- LiCuPbN₂ in P4̄m2, at 8 GPa: SevenNet-l3i5 (machine-learned potential) mean atomic volume 12.6 Å³ per atom
- PbSi4C5 in R3m, +0.5% uniaxial strain along [0001]: PBE mean atomic volume 12.0 Å³ per atom
- Ag₉InGeBi in P3m1: AM05 mean atomic volume 18.4 Å³ per atom
- FeNiSi₂ in Pmn2₁, -3% biaxial strain in the (001) plane: PET-OMat-S (machine-learned potential) mean atomic volume 11.5 Å³ per atom
- Ga6BSi2 in P-62m: PBE mean atomic volume 16.5 Å³ per atom
- Fe₂PBr in R3̄m, at 6 GPa: PET-OMat-S (machine-learned potential) mean atomic volume 14.4 Å³ per atom
- W2Mo in Cmme: PET-MAD-S 1.6 (machine-learned potential) mean atomic volume 15.9 Å³ per atom
- Mg₂CdZn₃O₆ in Pmmm, +0.8% biaxial strain in the (001) plane: r2SCAN mean atomic volume 10.4 Å³ per atom
- Ti₃NbCo₈ in R3m, -1.5% biaxial strain in the (11-20) plane: MACE-MPA-0 (machine-learned potential) mean atomic volume 12.4 Å³ per atom
- rock salt KCl in Fm3̄m: PBEsol mean atomic volume 30.5 Å³ per atom [measured: volume = 30.94 Å³/atom (diffraction)]
- MnFe₃Ni₄ in P2/m, -0.75% biaxial strain in the (001) plane: CHGNet 0.3.0 (machine-learned potential) mean atomic volume 11.1 Å³ per atom
- HfTiGe2Si2 in F222, -1% uniaxial strain along [100]: PBEsol mean atomic volume 15.5 Å³ per atom
- MgZn₄S₅ in R3m: SevenNet-0 (machine-learned potential) mean atomic volume 20.8 Å³ per atom
- BaPbSn2O6 in Amm2: MACE-MPA-0+D3(BJ) (machine-learned potential) mean atomic volume 14.2 Å³ per atom
- TaNbC₂ in P6̄m2: r2SCAN mean atomic volume 13.1 Å³ per atom
- Si₂GeO₆ in C222, -1% biaxial strain in the (010) plane: PET-MAD-S 1.6 (machine-learned potential) mean atomic volume 14.4 Å³ per atom